Calculated properties

We ran GFN1-xTB (tight binding) on GeSi₂ (space group Imma, No. 74) (at 6 GPa) (remark: without LO-TO splitting) and found that its highest phonon wavenumber at q = 0 (without LO–TO splitting) is 493 cm^-1.

When B6N5P (space group Cm) (-1.2% biaxial strain in the (001) plane) is calculated with DFT (PBE), the elastic strain energy is 4.876 meV per atom and the average in-plane stress (tensile positive) is -9.289 GPa.

When rutile (titania) (-1.5% biaxial strain in the (100) plane) is calculated with DFT (PBE) (remark: doubtful), the frequency of the lowest Γ-point optical mode (negative values denote imaginary frequencies) is -37.82 cm^-1.

When a sheet of WMo3O12 is calculated with GLLB-SC, the orientationally averaged effective hole mass (harmonic average) is 1.389 m0.

When zinc-blende ZnS is calculated with DFT (PBEsol), the average volume per atom is 19.2 Å³ per atom. Experiment gives it a volume of 19.09 Å³/atom (diffraction).

When AlInPAs (space group Pmm2, No. 25) (on the lattice of InGaPAs) is calculated with DFT (PBE), the average nearest-neighbor distance is 2.483 angstrom and the average of the 4 shortest interatomic distances from the Al site is 2.460 angstrom.

When K2SnCl6 (space group Fm-3m) is calculated with MACE-MPA-0+D3(BJ) (machine-learned potential), the formation energy is -1.73 eV atom⁻¹. When it is measured, the formation enthalpy is -1518 kJ/mol, or -1.748 eV/atom (single crystal, 298 K).

We ran MACE-MPA-0 (machine-learned potential) on CuYOTe (space group P3m1, No. 156) and found that its average volume per atom is 21.4 Å³ per atom.

When Zn₅S₄Se (space group I4̄m2, No. 119) is calculated with mBJ, the electron band mass is 0.25 m0.

When Sr2TiNbO6 (space group P4/mmm) (at 4 GPa) is calculated with DFT (PBE), the a-axis lattice constant is 3.973 angstrom, the unit-cell parameter c is 7.935 angstrom, the density is 5.461 g/cc, the average nearest-neighbor distance is 2.128 angstrom, the shortest bond length from Nb to its first coordination sphere is 1.987 angstrom and the longest center-to-vertex distance in the Nb coordination polyhedron is 2.000 angstrom.

We ran GW (G0W0 from PBE) on ZrSnS2Se2 (space group P3m1) and found that its calculated direct band gap is 1.800 eV.

We ran DFT (LDA) on GeAs₂S₂Te₂ (space group R3m, No. 160) (at 1.5 GPa) and found that its average volume per atom is 21.5 Å³ per atom.